DFT results

We ran Tersoff (force field) on GeSi3 (space group P-4m2) (+3.6% biaxial strain in the (110) plane) and found that its volume is 21.4 Å³/atom. We ran PBEsol on Al5RuW2 (space group P4/mmm) and found that its volume is 14.7 Å³/atom. When CdGeN2 (space group R-3m) is calculated with PBE+D3(BJ), the volume is 11.3 Å³/atom. Experiment gives unstrained Sn2Pt (Fm-3m) a volume of 22.19 Å³/atom (diffraction). When fluorite-type Sn2Pt (-1.5% uniaxial deformation along [111]) is calculated with r2SCAN, the volume is 22.6 Å³/atom. Experimentally, SnNb3 (Pm-3n) has a volume of 18.49 Å³/atom (diffraction). When A15 SnNb3 (space group Pm-3n) is calculated with r2SCAN, the volume is 18.6 Å³/atom. In the lab, Ga3Sc (Pm-3m) shows a volume of 17.17 Å³/atom (diffraction). We ran PET-OMAD-S (machine-learned potential) on L12 Ga3Sc (space group Pm-3m) and found that its volume is 16.5 Å³/atom. We ran PET-OMAD-S (machine-learned potential) on VTa2N3 (space group P-6m2) and found that its volume is 10.0 Å³/atom. When WSiC2 (space group P3m1) is calculated with r²SCAN+D3(BJ)-ATM, the volume is 11.5 Å³/atom. Measurements on unstrained Be (P63/mmc) find a volume of 8.11 Å³/atom (diffraction). When Be (space group P6_3/mmc) (-0.75% equibiaxial strain in (10-10)) is calculated with PBE, the volume is 7.8 Å³/atom. Experimentally, unstrained SiO2 (P3221) has a volume of 12.58 Å³/atom (298 K, diffraction). We ran PET-OMAD-S (machine-learned potential) on β-cristobalite SiO2 (space group I-42d) (-3% equibiaxial strain in (110)) and found that its volume is 14.4 Å³/atom. Experiment gives ZrAg (P4/nmm) a volume of 19.85 Å³/atom (diffraction). When B11 ZrAg (space group P4/nmm) is calculated with EAM (force field) (remark: doubtful: it relaxed to a cell whose proportions differ from the given one's by over 8%), the volume is 20.4 Å³/atom. In the lab, unstrained NaNCO (R3m) shows a volume of 13.93 Å³/atom (diffraction). We ran SevenNet-0 (machine-learned potential) on NaNCO (space group R3m) (+2% equibiaxial strain in (0001)) and found that its volume is 15.2 Å³/atom. As measured, ScPO4 (I41/amd) has a volume of 10.43 Å³/atom (diffraction). We ran AM05 on zircon-type ScPO4 and found that its volume is 10.5 Å³/atom. As measured, unstrained TiPd3 (Pm-3m) has a volume of 13.94 Å³/atom (diffraction). We ran PBEsol on L12 TiPd3 (space group Pm-3m) (-1.6% uniaxial strain along [001]) and found that its volume is 14.4 Å³/atom. When LiAg (Pm-3m) is measured, the volume is 15.90 Å³/atom (diffraction). When CsCl-type LiAg (space group Pm-3m) is calculated with rSCAN, the volume is 15.7 Å³/atom. When CuAu-I AlGaAs2 (-1.2% equibiaxial strain in (110)) is calculated with GFN1-xTB (tight binding), the volume is 22.6 Å³/atom.